Computed values

| compound | symmetry | system | theory | remark | result | experiment |
|---|---|---|---|---|---|---|
| P-gold(I) bromide | - | - | PBE+D3(BJ) | doubtful | directional harmonic mean hole mass ⟨1/m_h*⟩⁻¹ 0.705 m₀ | - |
| InBNAs | P3m1 | - | PBEsol | - | polycrystalline shear modulus in the Voigt-Reuss-Hill approximation 65.01 GPa; modulus of elasticity (Hill average) 165.4 GPa; c11 224.1 GPa; c12 69.59 GPa; c13 47.65 GPa; c33 315.7 GPa | - |
| Re2SeTe3 | P3m1 | - | rev-vdW-DF2 | doubtful | highest spin magnetic moment among all atomic sites 0.520 μ_B | - |
| NaRbO | P4/nmm | - | PET-OMat-S (machine-learned potential) | - | volume 24.3 A^3/atom | - |
| GeSnO4 | P63 | - | PBEsol | - | ρ_calc 3.457 g/cm³; average nearest-neighbour interatomic distance 1.773 angstrom; unit-cell edge length a 5.393 angstrom; lattice constant c 9.741 angstrom; ⟨d⟩ from the Sn site to its 4 NNs 1.939 angstrom | - |
| In2AlP3 | P3m1 | - | WC | - | calculated bandgap 0.95 eV | - |
| ferroelectric LiTaO3 | R3c | - | r2SCAN | - | c44 95.62 GPa; Poisson's ratio ν_H in the Hill approximation 0.218; longitudinal sound velocity v_l (polycrystalline) 5.880 km s⁻¹; S-wave velocity of the polycrystalline material 3.532 km s⁻¹; Debye temperature (elastic) 531.0 K | C44 = 95.14 GPa (296 K, ultrasonic velocities), Poisson's ratio = 0.207 (trigonal, 298 K, Hill average of single-crystal elastic constants), longitudinal speed of sound = 6.19 km/s, transverse speed of sound = 3.514 km/s (trigonal, 298 K, Hill average of measured adiabatic single-crystal elastic constants), Debye temperature = 452 K (single crystal, diffraction) |
| germanium monosulfide | - | 2D form, -1.2% biaxial strain in its plane | PBEsol | - | average nearest-neighbour interatomic distance 2.380 angstrom; distance between the outermost atomic planes 2.406 angstrom; shortest center-to-vertex distance in the S coordination polyhedron 2.380 angstrom; maximum first-shell bond length around sulfur 2.500 angstrom | - |
| NbHf2TaC4 | Pmmm | - | PET-OMat-S (machine-learned potential) | - | volume 12.7 A^3/atom | - |
| VMoS2Se2 | P-6m2 | - | PBE+D3(BJ) | - | volume 18.2 A^3/atom | - |
| chromium nitride | I4/mmm | +2.25% shear strain between [110] and [001] | PBE | - | highest spin magnetic moment among all atomic sites 2.254 μ_B; E(ε) − E(0) 1.409 meV/atom; τ 2.120 GPa | unstrained CrN (phase not stated): ordered moment = 2.36 μB (for Cr, 4.2 K, low-temperature distorted phase, neutron diffraction) |
| W2MoReS8 | Pmm2 | - | PBE+D3(BJ) | - | DOS within ~0.4 eV of E_F 0.231 states/eV per atom | - |